Calculated properties

Task: estimate the HSE06@PBE result for ordered Mg0.5Cd0.5Te (P-4m2, No. 115) (-2.4% uniaxial strain along [001]).
Answer: theoretical band gap 2.06 eV

Task: estimate the PBE0@PBE result for ordered MoS1.5Se0.5 (P2_1/m, No. 11) (+1.5% uniaxial strain along [010]).
Answer: theoretical band gap 1.84 eV
As measured, MoS1.5Se0.5 (alloy, P63/mmc) has an optical gap of 1.79 eV (1 layer, photoluminescence).